{"formula": "trigonal Pd2CoNi", "sg": "P3m1", "xc": "MACE-MPA-0 (machine-learned potential)", "elastic constant C44 [GPa]": 50.69, "Poisson's ratio (Hill average)": 0.336, "longitudinal speed of sound in a polycrystal [km/s]": 4.903, "transverse speed of sound in a polycrystal [km/s]": 2.436, "elastic Debye temperature [K]": 342.6}
{"formula": "rhombohedral Li3Al2", "sg": "R-3m", "xc": "DFT-PBE", "volume [Å³/atom]": 16.1}
{"formula": "RuIrPtNi", "sg": "Pmmm", "xc": "rSCAN", "density of states within about 0.2 eV of the Fermi level [states/eV per atom]": 1.472, "mean Fermi velocity [10⁵ m/s]": 3.218}
{"formula": "tetragonal zinc indium selenide", "sg": "I-4", "case": "under biaxial strain of +1% in the (001) plane", "xc": "PET-OMAD-S (machine-learned potential)", "volume [Å³/atom]": 26.7, "experimental value": "unstrained ZnIn2Se4 (I-4): volume 26.60 Å³/atom (diffraction)"}
{"formula": "Ga4NPAs2", "sg": "I-4", "xc": "HSE06@PBE", "calculated band gap [eV]": 1.18}
{"formula": "wurtzite CdSe", "sg": "P63mc", "case": "-1% uniaxial strain along [0001]", "xc": "PET-OMat-S (machine-learned potential)", "lowest optical phonon at the zone centre (negative if imaginary) [cm⁻¹]": 36.36}
{"formula": "trigonal Ti3MoSe4Te4", "sg": "P3m1", "case": "with the lattice vectors of W3MoSe4Te4", "xc": "RPBE", "density of states within about 0.4 eV of the Fermi level [states/eV per atom]": 0.587}
{"formula": "CaCl2-type platinum(IV) oxide", "case": "under biaxial strain of +1.2% in the (001) plane", "xc": "DFT-PBE", "volume [Å³/atom]": 11.3}
{"formula": "monoclinic SnSiO4", "sg": "P21", "case": "with the lattice vectors of GeSiO4", "xc": "optB86b-vdW", "remark": "doubtful", "hole mass (harmonic mean over directions) [m_e]": 2.832}
{"formula": "2H-SnS2", "sg": "P-3m1", "xc": "PBE+D3(BJ)", "elastic constant C33 [GPa]": 30.38, "elastic constant C44 [GPa]": 11.23, "Poisson's ratio (Hill average)": 0.233, "experimental value": "C33 39 GPa (2H (also labelled 1T), trigonal berndtite, single crystal, 295 K, rho*v_L^2 from time-domain Brillouin scattering velocity)"}
{"formula": "TiNb2TaO8", "sg": "Pm", "xc": "SevenNet-l3i5 (machine-learned potential)", "lowest optical phonon at the zone centre (negative if imaginary) [cm⁻¹]": 72.67}
{"formula": "orthorhombic Hf3SiO8", "sg": "Immm", "case": "under biaxial strain of -2.25% in the (100) plane", "xc": "DFT-PBEsol", "electron effective mass [m_e]": 0.90}
{"formula": "monoclinic TiPtNi2Si4", "sg": "Pm", "xc": "DFT-PBE", "density of states within about 0.2 eV of the Fermi level [states/eV per atom]": 0.472}
{"formula": "orthorhombic Hf3GeO8", "sg": "Pmm2", "case": "at a pressure of 12 GPa", "xc": "DFT-PBEsol", "volume [Å³/atom]": 10.1}
{"formula": "orthorhombic Mn19Fe4C6", "sg": "Imm2", "xc": "DFT-PBE", "formation energy [eV/atom]": -0.06}
{"formula": "rhombohedral GeSi2N4", "sg": "R3m", "xc": "HSE06@PBE", "calculated smallest direct gap [eV]": 3.950}